Computed values

VAl [P-6m2]
functional: PBEsol
density of states within about 0.2 eV of the Fermi level: 0.714 states/eV per atom
mean Fermi velocity: 3.562 10⁵ m/s

Na3Fe3PdO8 [R-3m, No. 166]
functional: PET-OMat-S (machine-learned potential)
remark: not the ground state
shear modulus (Hill average): 52.01 GPa
Young's modulus (Hill average): 131.6 GPa
elastic constant C11: 217.3 GPa
elastic constant C12: 68.06 GPa
elastic constant C13: 40.60 GPa
elastic constant C33: 137.0 GPa

MgSeO4 [Cmcm, No. 63], lattice fixed to that of MnSeO4
functional: PBEsol
calculated band gap: 3.03 eV

InGa2P3 [I-4m2, No. 119], +1.5% (110) biaxial strain
functional: HSE06@PBE
calculated smallest direct gap: 1.861 eV

cubic Laves phase LaAl2 [Fd-3m]
functional: rSCAN
volume: 22.4 Å³ per atom

TiS2 [P-3m1, No. 164], under uniaxial strain of +2.4% in the [1-100] direction
functional: optB88-vdW
volume: 19.5 Å³ per atom
observed: unstrained TiS2 (P-3m1): volume = 19.14 Å³/atom (diffraction)

rhombohedral GeTe, -1.6% (0001) biaxial strain
functional: PBEsol
lowest optical phonon at the zone centre (negative if imaginary): 95.48 cm⁻¹

CuCoAl2 [Fm-3m, No. 225]
functional: PET-OMat-S (machine-learned potential)
bulk modulus: 145 GPa

Mg3BiPAs2 [P-6m2, No. 187]
functional: r2SCAN
volume: 29.4 Å³ per atom

ceria (CeO2) [Fm-3m, No. 225], +1% (001) biaxial strain
functional: PBEsol
remark: doubtful: the differences between the cells may be largely numerical noise or rounding
static permittivity: 29.9
observed: unstrained CeO2 (Fm-3m): static permittivity = 26 (bulk)

MnIn2O4 [Fd-3m], -1.5% biaxial strain in the (001) plane
functional: PBE
calculated smallest direct gap: 0.164 eV

Ta2O5 [Cm], +3% uniaxial strain along [001]
functional: MACE-MPA-0+D3(BJ) (machine-learned potential)
energy relative to the unstrained cell: 10.06 meV/atom
uniaxial stress, positive in tension: 8.311 GPa

BiInAsSb [R3m]
functional: MACE-MPA-0 (machine-learned potential)
volume: 28.3 Å³ per atom

TiVAl2 [P4/mmm]
functional: PBE
density of states within about 0.2 eV of the Fermi level: 0.781 states/eV per atom
mean Fermi velocity: 3.657 10⁵ m/s

In2SeS [R3m], at 6 GPa
functional: optB88-vdW
volume: 25.5 Å³ per atom

ZrGeSi2O8 [C2/m, No. 12], +0.8% (001) biaxial strain
functional: rigid-ion Morse (force field)
energy relative to the unstrained cell: 1.783 meV/atom
mean in-plane stress, positive in tension: 3.662 GPa